First-principles data

compound	symmetry	case	theory	remark	result	experiment
PdYSi	P63/mmc	-	HSE06	-	density of states within about 0.2 eV of the Fermi energy 0.675 states/eV per atom; VRH shear modulus G 38.98 GPa; E_Hill 102.9 GPa; stiffness matrix element C11 207.9 GPa; stiffness matrix element C12 99.04 GPa; stiffness matrix element C13 90.25 GPa	-
Rh5Ta	Cmmm	under biaxial strain of +1% in the (010) plane, other dimensions fixed	PBEsol	-	density of states within about 0.2 eV of the Fermi energy 0.826 states/eV per atom; strain-induced change in total energy 5.565 meV atom⁻¹; mean in-plane stress σ∥ (positive = tensile) 6.138 GPa	-
InCuPd2	P4/mmm	-	LDA	-	density of states within about 0.2 eV of the Fermi energy 0.213 states/eV per atom; mean magnitude of the group velocity on the Fermi surface 6.040 10⁵ m/s	-
In3BP4	Imm2	(001)-plane biaxial strain: -2.4%	PBEsol	-	density of states within about 0.2 eV of the Fermi energy 0.171 states/eV per atom; strain-induced change in total energy 6.191 meV atom⁻¹; mean in-plane stress σ∥ (positive = tensile) -1.610 GPa	-
Ge3Si4C3	Cm	under 16 GPa pressure	PBEsol	doubtful: the k-mesh, or the interpolation on it, may be too coarse	density of states within about 0.2 eV of the Fermi energy 0.120 states/eV per atom	-
MnNaAs	P4/nmm	-	TASK	not the ground state	density of states within about 0.2 eV of the Fermi energy 0.384 states/eV per atom; spin polarisation near the Fermi level -37.95 %; maximum site-projected spin moment 3.896 μB	ordered moment = 4.01 μB (for Mn, at 14 K, by neutron diffraction)
Zn2IrMgO6	R3	under 10 GPa pressure	LDA	-	density of states within about 0.2 eV of the Fermi energy 0.588 states/eV per atom	-
CuTi6Te2	P-62m	lattice parameters set to Zr6CuTe2 values	SG4	-	density of states within about 0.2 eV of the Fermi energy 1.017 states/eV per atom	-
Sn4CuCo2Ni	C2/m	lattice parameters set to NiAu2CuSn4 values	PBEsol	-	density of states within about 0.2 eV of the Fermi energy 0.765 states/eV per atom	-
PdAg4Zn4	I4/mmm	-	LDA	-	density of states within about 0.2 eV of the Fermi energy 0.319 states/eV per atom	-
Zn3PdBa	Pm-3m	under 2 GPa pressure	HSE06	-	density of states within about 0.2 eV of the Fermi energy 0.332 states/eV per atom	-
FeZnPb2O6	R3	+3% uniaxial strain along [0001], other dimensions held	SOGGA	-	density of states within about 0.2 eV of the Fermi energy 0.252 states/eV per atom; spin polarisation near the Fermi level -25.92 %; maximum site-projected spin moment 3.701 μB	-